Calculations on triclinic C12H10Cl2HgN2O4 (#2) ((001) biaxial strain, ε = -3%) with r2SCANh yield a computed E_gap of 3.47 eV.
Calculations on hexagonal Co5Zr (#191) with MACE-MPA-0 (machine-learned potential) (remark: without LO-TO splitting) yield an ω_max(Γ) of 302 1/cm.
With hybrid DFT (HSE06), we obtain for tetragonal In2AsSb (#129) (starting from the P4/nmm structure) a computed E_gap of 0.00 eV. In the lab, InAs0.50Sb0.50 (alloy, zinc blende, F-43m) shows a band gap of 0.11 eV (film, 5 K, magneto-infrared transmission).
Calculations on rhombohedral Al3In2P5 (#160) with hybrid DFT (HSE06) yield a computed E_gap of 2.00 eV.
Calculations on orthorhombic VNO2F6 (#65) with DD-r2SCANH yield a computed E_gap of 7.82 eV.
With hybrid DFT (HSE06), we obtain for tetragonal CuZn7O8 (#123) ((110) biaxial strain, ε = +1%) a magnetization M of 0.06 Bohr magnetons per atom.
With DFT (PBEsol), we obtain for tetragonal Al4CoPt5 (#123) a volumetric mass density of 13.57 g/cm3, an average nearest-neighbor distance ⟨d_NN⟩ of 2.638 Å, a lattice parameter a of 2.825 Å, a lattice constant c of 17.51 Å and a mean bond length between the Pt site and its 8 nearest neighbours of 2.657 Å.
Calculations on Ta2Nb2SiC2 (R3m) (R3m order with 14% unlike pairs) with PET-MAD-S 1.6 (machine-learned potential) yield an E_f of -0.56 eV per atom.
Calculations on YSiO (R-3m) with vdW-DF2 yield a directional harmonic mean hole mass ⟨1/m_h*⟩⁻¹ of 0.752 m0.
With DFT (r2SCAN), we obtain for Ba2Cu2Cd2Te5 (P1) (P1 order with 56% unlike pairs) (remark: doubtful: it includes the strain energy of another functional's geometry) an E_f of -0.90 eV per atom.
Calculations on tetragonal MnK2CsS4 (#121) with RS-DDH yield a magnetization M of 0.25 Bohr magnetons per atom.
With DFT (PBEsol), we obtain for cubic Ni7Si (#225) an E_f of -0.24 eV per atom.
Calculations on Al3NiS6 (R-3) (on the lattice of V3NiS6) with DFT (r2SCAN) yield an average nearest-neighbor distance ⟨d_NN⟩ of 2.343 Å and a mean bond length between the Al site and its 6 nearest neighbours of 2.373 Å.
Calculations on CuPS3 (P42/mnm) (at 1 GPa) with GAM yield a directional harmonic mean hole mass ⟨1/m_h*⟩⁻¹ of 1.519 m0.
Calculations on SrMnNiGe2 (F222) (F222 order) with SOGGA yield a magnetization M of 0.64 Bohr magnetons per atom.
With AM05, we obtain for BaSr3S4 (P4/mmm) (remark: doubtful) an electron band mass of 0.41 m0.
Calculations on stannite ZnCu2GeSe4 (#121) (P = 0.5 GPa) with DFT (r2SCAN) (remark: doubtful: the gap is so narrow that the bands may be crossed or inverted) yield a computed E_gap of 0.11 eV. When ZnCu2GeSe4 (phase not stated) at ambient pressure is measured, the band gap is 1.63 eV (direct).
With rev-vdW-DF2, we obtain for monoclinic InSb3S2Se2Te2 (#8) an electronic density of states near the Fermi level (within about 0.2 eV) of 0.020 states/eV per atom.
With TM, we obtain for hexagonal Sc2NaRbS4 (#187) an E_f of -1.85 eV per atom.
Calculations on BaSrHf2O6 (R3m) with DFT (PBEsol) (remark: doubtful) yield an E_f of -3.40 eV per atom.
With PET-OMat-S (machine-learned potential), we obtain for In3Au2Co2Sb3 (P3m1) a C44 of 27.28 GPa, a Poisson's ratio (Voigt–Reuss–Hill average) of 0.353, a longitudinal acoustic velocity (polycrystalline average) of 3.362 km s⁻¹, a polycrystalline transverse sound velocity of 1.603 km s⁻¹ and a Debye temperature from elastic constants of 192.6 K.
Calculations on SbGaS2Se (Cmc21) with B1WC yield a photon energy at which the absorption coefficient reaches 10 μm⁻¹ of 2.817 eV, an optical reflectance for 589 nm light of 27.02 %, a refractive index at 589 nm of 3.165, a 589 nm extinction coefficient of 0.000, a refractive index at 193 nm of 1.773 and a 193 nm extinction coefficient of 2.086.
Calculations on trigonal SnCdBr6 (#143) with PBEsol+D3 (remark: doubtful: it includes the strain energy of another functional's geometry) yield an E − E(R-3 ordering) of 30.15 meV atom⁻¹.
With DFT-LDA, we obtain for rhombohedral CrNb3N4 (#166) (at the lattice parameters of Hf3CrN4) (remark: doubtful) an electronic density of states near the Fermi level (within about 0.2 eV) of 0.551 states/eV per atom and a max. atomic spin moment m_s of 1.964 μB.